Computed values

- monoclinic AlTi (#10): GGA-PBEsol volume 16 Å³/atom
- hexagonal Na3Sb (#194): rSCAN volume 29 Å³/atom; vs measured: volume = 29.48 Å³/atom (diffraction)
- rock-salt CsF (Fm-3m): r²SCAN+rVV10 volume 26 Å³/atom; vs measured: volume = 27.11 Å³/atom (diffraction)
- tetragonal PtRh (#123): GGA-PBE volume 15 Å³/atom
- rhombohedral AgAu5 (#155): MACE-MPA-0 (machine-learned potential) volume 18 Å³/atom
- tetragonal Zn2MgO3 (#139), uniaxially strained by -0.75% along [001]: PET-OMat-S (machine-learned potential) volume 10 Å³/atom
- hexagonal Tl (#194), at p = 2 GPa: GGA-PBEsol volume 27 Å³/atom; vs measured: Tl (P63/mmc) at ambient pressure: volume = 28.57 Å³/atom (297 K, diffraction)
- rock-salt ZrC: GGA-PBEsol volume 13 Å³/atom; vs measured: volume = 12.98 Å³/atom (298 K, diffraction)